{"compound": "MoSiC2", "space_group": "P3m1", "system": "(10-10) biaxial strain, ε_∥ = +2.4%, ε_⊥ = 0", "method": "LDA", "mean NN distance [Å]": 1.928, "minimum first-shell distance around C [Å]": 1.885, "maximum distance from C to its first-shell neighbors [Å]": 2.143}
{"compound": "AlRu5Ta2Ti2", "space_group": "Amm2", "system": "under uniaxial strain of -2% in the [001] direction", "method": "MACE-MPA-0 (machine-learned potential)", "V/N [Å3/atom]": 14.8}
{"compound": "Cr3Si-type Mo3Si", "system": "biaxial ε_∥ = -3%, (110) plane", "method": "CHGNet 0.3.0 (machine-learned potential)", "V/N [Å3/atom]": 14.7, "measured": "unstrained Mo3Si (Pm-3n): volume 14.61 Å³/atom (diffraction)"}
{"compound": "Cr2PbSiO6", "space_group": "P4mm", "method": "LDA", "net magnetic moment μ [μB/atom]": 0.40}